First-principles data

1. SrPb2Te3 (space group P-3m1): HSE06 theoretical band gap Eg 1.72 eV
2. W3Mo2 (space group Fmmm): EAM (force field) atomic volume 15.8 Å³ per atom
3. rutile NbO2: HISS near-Fermi-level density of states (DOS, window half-width ≈ 0.2 eV) 0.161 states/eV per atom, G_VRH 123.5 GPa, Young's modulus E in the Hill approximation 323.6 GPa, energy difference ΔE with respect to the I41/a phase 95.24 meV per atom, ν (Hill average) 0.310, aggregate compressional wave velocity VP 8.654 km/s; vs lab value: NbO2 (tetragonal, I41/a): shear modulus 97.19 GPa (296 K, Hill average from single-crystal constants, ultrasonic pulse), Poisson's ratio 0.319 (296 K, Hill average from single-crystal constants, ultrasonic pulse), longitudinal speed of sound 7.832 km/s (296 K, Hill average from single-crystal constants, ultrasonic pulse)
4. MgAg2SnS4 (space group I-42m, No. 121): PBEsol0 theoretical smallest direct gap 2.219 eV
5. PbI2, nanosheet: WC harmonic mean of the directional hole effective masses 1.137 m0
6. Co5Pt2 (space group C2/m, No. 12): EAM (force field) atomic volume 12.0 Å³ per atom
7. BaAgInGa2 (space group Imm2, No. 44): WC near-Fermi-level density of states (DOS, window half-width ≈ 0.2 eV) 0.406 states/eV per atom
8. Pb2FeMoO6 (space group Fm-3m, No. 225), constrained to the Ba2FeMoO6 lattice: LAK (remark: doubtful) near-Fermi-level density of states (DOS, window half-width ≈ 0.2 eV) 0.209 states/eV per atom, spin polarization near the Fermi level -100 %, largest local spin magnetic moment μ_spin 4.006 Bohr magnetons
9. B2 IrAl, at p = 12 GPa: vdW-DF-cx (remark: without LO-TO splitting) top zone-centre optical mode 320 1/cm
10. MnFe3C4 (space group Pmm2, No. 25): LDA lowest q = 0 optical phonon frequency ν_opt (minus sign if imaginary) -347.3 1/cm
11. W3MoCu2Co10 (space group P4/mmm, No. 123): r2SCAN near-Fermi-level density of states (DOS, window half-width ≈ 0.4 eV) 0.701 states/eV per atom, spin polarization near the Fermi level -22.62 %, largest local spin magnetic moment μ_spin 1.678 Bohr magnetons
12. AgCu3Al3 (space group R3m, No. 160): PBEsol atomic volume 13.9 Å³ per atom
13. CCl2F2 (space group Fdd2, No. 43), at p = 3 GPa: r²SCAN+D3(BJ) CBM effective mass 2.17 m0
14. BaMgAg2Al (space group I-4m2, No. 119): HSE12 theoretical band gap Eg 0.00 eV
15. Ba2PbWO6 (space group C2/m, No. 12): HSE06 theoretical band gap Eg 2.98 eV
16. Hg3GeO4 (space group P1), -0.75% biaxial strain in the (100) plane: r²SCAN+D3(BJ) theoretical band gap Eg 2.03 eV
17. C8H32B6CrO2 (space group P2_1/c, No. 14): HSE06 (remark: not the ground state; doubtful: the run may have ended in a false, metastable or unconverged electronic or spin state) CBM effective mass 7.11 m0
18. SnPb9Si2 (space group P-4m2, No. 115): vdW-DF-cx (remark: doubtful: it includes the strain energy of another functional's geometry) formation energy 0.42 eV per atom
19. CdHgSTe (space group P3m1, No. 156): LDA G_VRH 14.36 GPa, Young's modulus E in the Hill approximation 39.45 GPa, c11 72.11 GPa, c12 43.88 GPa, c13 37.47 GPa, c33 86.58 GPa
20. CeNi2In (space group Fm-3m): PBEsol average Fermi velocity 2.741 10⁵ m/s
21. TlCuSe (space group P6_3/mmc, No. 194): HSE06 theoretical band gap Eg 0.57 eV; vs lab value: TlCuSe (P4/nmm): band gap 0.56 eV (polycrystal, doped, Arrhenius fit of Hall carrier density)
22. Mn3CoPtNi5 (space group Pm, No. 6): PET-OMat-S (machine-learned potential) lowest q = 0 optical phonon frequency ν_opt (minus sign if imaginary) 86.18 1/cm
23. RbBiV2O6 (space group I-42m, No. 121): HSE06 net magnetization 0.20 μ_B/atom
24. Cd4Pd2GaAl (space group P-6m2), +1.2% biaxial strain in the (0001) plane: PBEsol atomic volume 18.3 Å³ per atom
25. CsAcSe2 (space group P6_3/mmc, No. 194): PBEsol lowest q = 0 optical phonon frequency ν_opt (minus sign if imaginary) 25.50 1/cm
26. FePt3Pd12 (space group P4/mmm, No. 123), at p = 5 GPa: PBEsol atomic volume 14.2 Å³ per atom
27. Ti2HfMoC4 (space group C2/m, No. 12): r2SCAN near-Fermi-level density of states (DOS, window half-width ≈ 0.2 eV) 0.320 states/eV per atom
28. In4AlSb5 (space group R-3m): HSE06 formation energy 0.00 eV per atom
29. Na2LiCa6N3S3 (space group C2/m, No. 12): r2SCAN average first-shell bond length around the S site 3.215 angstrom
30. Ag3AsO4 (space group R3c, No. 161), +0.5% uniaxial strain parallel to [11-20]: CAM-B3LYP theoretical smallest direct gap 4.635 eV; vs lab value: Ag3AsO4 (P-43n): optical gap 1.55 eV (from a Tauc plot for direct transitions, at an unstated temperature, by diffuse reflectance, on a powder)
31. Mg2C3 (space group Pnnm), at 6 GPa: mTASK harmonic mean of the directional hole effective masses 1.180 m0, median optical transition energy 6.102 eV
32. MnCoF6 (space group R-3, No. 148): PBEsol (remark: not the ground state) formation energy -2.11 eV per atom